With PBEsol, we obtain for neutral Xe in an interstitial position (Xe_i) in tetragonal NaCuSe (P4/nmm) (24-atom supercell) a largest displacement magnitude among host-lattice atoms of 2.389 angstrom.

Calculations on monoclinic HfGeSi4N8 (Pm) with PBEsol yield an electron effective mass of 0.72 m_0.

Calculations on substitutional Mn on the Ru site (MnRu) (site 2 of 2) in orthorhombic OsRu3B8 (Amm2) (1/9 substitution) with MACE-MPA-0 (machine-learned potential) yield an energy of substitution of 0.13 eV.

With PBE+D3(BJ), we obtain for Bi2Sb2S3Te3 (Cm) an average bond length from Te to its 2 closest atoms of 2.940 angstrom.

Calculations on Pb substituting for Ga (site 2 of 4) in Ga4TeSe2S (P3m1) (1 in 16) with PBE+D3 (remark: doubtful: it includes the strain energy of another functional's geometry) yield an energy of substitution of 1.36 eV.

Calculations on CsLaS2 (R-3m) with PBEsol yield a unit-cell parameter a of 4.285 angstrom and a c of 23.78 angstrom. As measured, it has a = 4.306, c = 24.08 Å (α-NaFeO2 type, X-ray diffraction).

Calculations on Pb substituting for Ga (site 1 of 2) in InGa2Al3As6 (Pm) (1 in 4) with vdW-DF-cx (remark: doubtful) yield a net magnetic moment of the simulation cell (spin only) of 0.000 μB and a maximum site-projected spin moment of 0.000 μB.

With PBE, we obtain for rhombohedral WSiC2 (R3m) a DOS near EF (about ±0.4 eV) of 0.417 states/eV per atom.

Calculations on β-Sn (100) (I4_1/amd) (slab thickness = 17.5 Å) with LDA (remark: doubtful: it includes the strain energy of another functional's geometry) yield a surface energy of 0.62 J/m2. Experiment gives Sn (I41/amd) a mean surface energy of 0.685 J/m² (at the melting point).

With PBE, we obtain for Zn2CdHgS4 (P-42m) a ρ of 5.138 g/cm³, an average nearest-neighbor distance of 2.424 angstrom, a unit-cell parameter a of 5.658 angstrom, a c of 5.774 angstrom, an average bond length from Hg to its 4 closest atoms of 2.578 angstrom and an average bond length from Zn to its 4 closest atoms of 2.378 angstrom.

With PBE, we obtain for rhombohedral PbRe2O6 (R-3m) a DOS near EF (about ±0.4 eV) of 0.410 states/eV per atom.

With mBJ, we obtain for Sn substituting for P in LiZnPS4 (I-4) (1 in 5) a net magnetic moment of the simulation cell (spin only) of 1 μB and a maximum site-projected spin moment of 0.138 μB.

With PBE, we obtain for monoclinic ordered Si0.25Ge0.75O2 (C2) a direction-averaged hole mass mh (harmonic mean) of 2.956 m_0 and a mixing energy relative to SiO2 and GeO2 in the P41212 structure of 7.586 meV atom⁻¹.

Calculations on hexagonal ordered GaSe0.5S0.5 (P-6m2) with PBE+D3(BJ) yield a Hill-averaged shear modulus GH of 21.00 GPa, a Hill Young's modulus EH of 52.05 GPa, a C11 of 101.3 GPa, a C12 of 28.02 GPa, a C13 of 11.50 GPa and a C33 of 36.88 GPa.

With LDA, we obtain for CdCl2 (R-3m) a theoretical smallest direct gap of 3.296 eV. Experimentally, it has a band gap of 6.4 eV (single crystal, near-normal-incidence reflectance).

With PBEsol, we obtain for rock-salt SnAs (001) (Fm-3m) (slab thickness = 14.3 Å) (remark: doubtful) a DOS near EF (about ±0.2 eV) of 0.409 states/eV per atom.

Calculations on a neutral Ge interstitial in SnGe6Si (P3m1) (32-atom cell, from the pure elements) with r²SCAN yield an E_form of 3.21 eV.

Calculations on rhombohedral Li2NbBiO6 (11-20) (R-3) (slab thickness = 5.2 Å) with HSE06@PBE yield a theoretical smallest direct gap of 2.684 eV.

With r²SCAN, we obtain for a nanosheet of trigonal ScGe2SbS5 (P3m1) (layer number N = 1) (remark: doubtful) a conduction band minimum below the vacuum level of 5.57 eV.

Calculations on trigonal In2CO (11-20) (P3m1) (slab thickness = 7.4 Å) with PBE yield a conduction band minimum below the vacuum level of 4.87 eV.

Calculations on cubic LiH (Fm-3m) with PET-OMAD-S (machine-learned potential) yield a volume per atom of 7.8 Å³/atom. As measured, LiH (Fm-3m) has a volume of 8.16 Å³/atom (diffraction).

Calculations on orthorhombic Ga3As2Sb (Imm2) with PBEsol yield a unit-cell parameter a of 4.130 angstrom, a b-axis length of 12.37 angstrom and a c of 5.819 angstrom.

Calculations on orthorhombic IrPtGeSi (100) (Pmn2_1) (slab thickness = 3.6 Å) with PW91 yield a work function φ of 4.73 eV.

With PBEsol, we obtain for a neutral Al vacancy defect (VAl) in alpha-Al2O3 (R-3c) (40-atom supercell) a mean outward displacement of first-shell atoms from the defect site of 0.154 angstrom and a largest displacement magnitude among host-lattice atoms of 0.209 angstrom.

With PET-MAD-S 1.6+D3(BJ) (machine-learned potential), we obtain for orthorhombic CdZnSSe (010) (Pmc2_1) (slab thickness = 7.0 Å) a surface energy of 0.54 J/m2.

With MACE-MPA-0 (machine-learned potential), we obtain for orthorhombic Mg2CdZnO4 (010) (Amm2) (slab thickness = 16.0 Å) a surface energy of 0.87 J/m2.

With PBEsol, we obtain for trigonal PdPtSbSn (11-20) (P3m1) (slab thickness = 6.2 Å) a surface energy of 1.07 J/m2.

Calculations on the (110) surface of TiGeSi (F222) (6.3 Å film) with optB88-vdW yield a DOS near EF (about ±0.2 eV) of 0.484 states/eV per atom.

Calculations on the (111) surface of TiGa3 (Pm-3m) (9.1 Å film) with r²SCAN+SOC yield a DOS near EF (about ±0.2 eV) of 0.320 states/eV per atom.

With PBE, we obtain for a (001)-oriented surface of rutile (TiO2) (slab thickness = 4.5 Å) a theoretical smallest direct gap of 1.412 eV. In experiments on bulk TiO2 (rutile, P42/mnm), the smallest direct gap is 3.2 eV.

Calculations on neutral Ti on the Zr site (TiZr) in orthorhombic ordered Zr0.5Ti0.5O2 (Pnc2) (24-atom cell, chemical potentials of the pure elements) with PW91 (remark: doubtful: it includes the strain energy of another functional's geometry) yield an E_form of 1.55 eV.

With SevenNet-0 (machine-learned potential), we obtain for LiSc2NbO6 (Pm) a Debye characteristic temperature from elastic data of 389.1 K.